Computed values

Pb at the Ba position (Pb_Ba) in Ba2TiSnO6 (barium titanium tin oxide) (Fm-3m, No. 225) (1/8 substitution) was studied in DFT-r2SCAN, where its a-axis length equals 8.110 Å, its avg. dopant–NN distance (12 neighbors) equals 2.854 Å and its relative change in volume per atom equals -0.510 %.
Within DFT-PBEsol, a (110) thin film of YAg2In intermetallic (approximately 10 Å thick) is found to have an a-axis length of 4.865 Å, a unit-cell edge length b of 6.880 Å, a mean nearest-neighbor separation of 2.946 Å and a separation of the outermost nuclei along the surface normal of 7.413 Å.
Pb substituting for Mo (site 2 of 3) in Nb9Mo7 (Pm-3m) (1 in 14) was studied in DFT-r2SCAN, where its a-axis length equals 6.489 Å, its avg. dopant–NN distance (8 neighbors) equals 2.890 Å and its relative change in volume per atom equals 1.578 %.
Within DFT-HSE06, MgGa2Se2Te2 (C2, No. 5) is found to have an a-axis length of 8.342 Å, a unit-cell edge length b of 11.25 Å, a c of 5.928 Å, a density ρ of 4.713 g cm⁻³, a mean nearest-neighbor separation of 2.512 Å and a cell angle beta (conventional cell) of 133.0 deg.
Within DFT-HSE06, ZnTiO3 (P-1) is found to have an a-axis length of 5.483 Å, a unit-cell edge length b of 5.483 Å and a c of 5.783 Å.
HfFe4Ge6 (hafnium iron germanide) (I-42m, No. 121) was studied in DFT-r2SCAN, where its a-axis length equals 6.071 Å and its c equals 8.654 Å.
Pd5Sn intermetallic (R32, No. 155) was studied in DFT-r2SCAN, where its a-axis length equals 4.839 Å, its c equals 13.88 Å, its density ρ equals 11.52 g cm⁻³, its mean nearest-neighbor separation equals 2.790 Å and its average distance d_avg from Pd to the 12 nearest atoms equals 2.807 Å.
Within DFT-r2SCAN, Cu at the Pd position (Cu_Pd) in RaPdO3 (radium palladium oxide) (P63mc, No. 186) (1/6 substitution) is found to have an a-axis length of 5.853 Å, a c of 5.239 Å, an avg. dopant–NN distance (6 neighbors) of 1.956 Å and a relative change in volume per atom of -1.999 %.
Within DFT-r2SCAN, La substituting for Ba (10-fold site) in Ba3VO5 (I4/mcm) (1 in 12) is found to have an a-axis length of 7.229 Å, a c of 11.89 Å, an avg. dopant–NN distance (10 neighbors) of 2.924 Å and a relative change in volume per atom of -1.039 %.
Within DFT-PBEsol, FrAgS (francium silver sulfide) (Cmcm, No. 63) is found to have an a-axis length of 7.141 Å, a unit-cell edge length b of 9.104 Å and a c of 6.326 Å.
Ag substituting for Cu (site 2 of 3) in ScCu2InO4 (C2/m) (1 in 8) was studied in DFT-r2SCAN, where its a-axis length equals 11.73 Å, its unit-cell edge length b equals 3.259 Å, its c equals 11.31 Å, its avg. dopant–NN distance (2 neighbors) equals 2.010 Å and its relative change in volume per atom equals 0.957 %.
Within DFT-r2SCAN, ZnIn2GeN4 (Fmm2, No. 42) is found to have an a-axis length of 6.759 Å, a unit-cell edge length b of 6.761 Å, a c of 9.402 Å, a density ρ of 6.549 g cm⁻³, a mean nearest-neighbor separation of 1.972 Å and an average distance d_avg from In to the 4 nearest atoms of 2.143 Å.
Within DFT-r2SCAN, Ru at the Bi position (Ru_Bi) in Bi2Si3O9 (P63/m, No. 176) (1/4 substitution) is found to have an a-axis length of 6.680 Å, a c of 9.563 Å, an avg. dopant–NN distance (3 neighbors) of 1.951 Å and a relative change in volume per atom of -4.209 %.
Within DFT-r2SCAN, Sn3Ge11 (R3m) is found to have an a-axis length of 4.157 Å and a c of 71.34 Å.
SnGeSeTe (P3m1) was studied in DFT-r2SCAN, where its a-axis length equals 4.206 Å and its c equals 21.99 Å.
Within DFT-r2SCAN, Zr6IrSn2 intermetallic (P-62m, No. 189) is found to have an a-axis length of 8.024 Å and a c of 3.553 Å.
Within DFT-r2SCAN, Li substituting for Na in NaMgLaWO6 (C2/m) (1 in 4) is found to have an a-axis length of 7.765 Å, a unit-cell edge length b of 7.836 Å, a c of 7.876 Å, an avg. dopant–NN distance (4 neighbors) of 2.348 Å and a relative change in volume per atom of -0.280 %.
Within DFT-r2SCAN, TiMo2GaC2 (titanium molybdenum gallium carbide) (P63/mmc, No. 194) is found to have an a-axis length of 2.996 Å and a c of 18.56 Å.
Within DFT-HSE06, BeCd2Zn5Te8 (beryllium cadmium zinc telluride) (R3m, No. 160) is found to have an a-axis length of 4.369 Å and a c of 86.24 Å.
BaRhO6I (P312, No. 149) was studied in DFT-r2SCAN, where its a-axis length equals 5.234 Å, its c equals 5.793 Å, its density ρ equals 5.595 g cm⁻³, its mean nearest-neighbor separation equals 2.007 Å and its minimum interatomic distance equals 1.909 Å.
In experiments on MoPt2Si3 (Pmc21), a = 3.484, b = 9.151, c = 5.482 Å (293 K, diffraction, on the paper's own axes). MoPt2Si3 (molybdenum platinum silicide) (Pmc21, No. 26) was studied in DFT-r2SCAN, where its a-axis length equals 3.491 Å, its unit-cell edge length b equals 9.200 Å and its c equals 5.497 Å.
Within DFT-r2SCAN, a 2D slab of MoSeTe is found to have an a-axis length of 3.435 Å, a unit-cell edge length b of 5.932 Å and a separation of the outermost nuclei along the surface normal of 3.738 Å.
Experimentally, ZrO2 (phase not stated) has a density of 5850 kg/m³, or 5.85 g/cm³. anatase-type ZrO2 (I41/amd) was studied in DFT-r2SCAN, where its a-axis length equals 4.015 Å, its c equals 10.71 Å, its density ρ equals 4.741 g cm⁻³, its mean nearest-neighbor separation equals 2.074 Å and its minimum interatomic distance equals 2.074 Å.
In experiments on WP (Pnma), a = 5.732, b = 3.249, c = 6.225 Å (single crystal, 120 K, single-crystal XRD, on the paper's own axes) and the density is 12.3 g/cm³ (MnP-type). MnP-type tungsten phosphide (Pnma, No. 62) was studied in DFT-r2SCAN, where its a-axis length equals 5.740 Å, its unit-cell edge length b equals 3.268 Å, its c equals 6.204 Å, its density ρ equals 12.26 g cm⁻³, its mean nearest-neighbor separation equals 2.461 Å and its minimum interatomic distance equals 2.461 Å.
Within DFT-r2SCAN, Pd4AuAl (C2/m) is found to have an a-axis length of 9.331 Å, a unit-cell edge length b of 8.488 Å and a c of 4.709 Å.
As at the P position (As_P) (next to 6 Hf and 3 Os) in HfOsP (hafnium osmium phosphide) (P31m, No. 157) (1/9 substitution) was studied in DFT-r2SCAN, where its a-axis length equals 6.407 Å, its c equals 3.832 Å, its avg. dopant–NN distance (9 neighbors) equals 2.682 Å and its relative change in volume per atom equals 0.884 %.
Within DFT-r2SCAN, Sr substituting for Ba in BaCuGe3 (I4mm) (1 in 5) is found to have an a-axis length of 4.533 Å, a c of 10.19 Å, an avg. dopant–NN distance (18 neighbors) of 3.453 Å and a relative change in volume per atom of -1.129 %.
Sb at the Pt position (Sb_Pt) (site 2 of 2) in ZrTa2Pt2Se10 (zirconium tantalum platinum selenide) (P3m1, No. 156) (1/6 substitution) was studied in r2SCAN+D3(BJ), where its a-axis length equals 3.641 Å, its c equals 30.04 Å, its avg. dopant–NN distance (6 neighbors) equals 2.683 Å and its relative change in volume per atom equals 1.314 %.
A (101) thin film of BaCaAsF (thickness ≈ 8 Å, indices referred to the ordered cell) was studied in DFT-PBEsol, where its a-axis length equals 4.715 Å, its unit-cell edge length b equals 10.50 Å, its mean nearest-neighbor separation equals 2.712 Å and its separation of the outermost nuclei along the surface normal equals 7.850 Å.
Within DFT-r2SCAN, Sb substituting for Zr in AgFeZr2F11 (C2/m) (1 in 4) is found to have an a-axis length of 9.501 Å, a unit-cell edge length b of 6.928 Å, a c of 7.671 Å, an avg. dopant–NN distance (7 neighbors) of 2.250 Å and a relative change in volume per atom of -2.055 %.
Within DFT-r2SCAN, Ca2RuIr3Si4 (calcium ruthenium iridium silicide) (P-4m2, No. 115) is found to have an a-axis length of 4.155 Å and a c of 9.707 Å.
Within DFT-r2SCAN, CdHgSeTe (Cm, No. 8) is found to have an a-axis length of 19.50 Å, a unit-cell edge length b of 4.518 Å, a c of 9.026 Å and a cell angle beta (conventional cell) of 103.4 deg.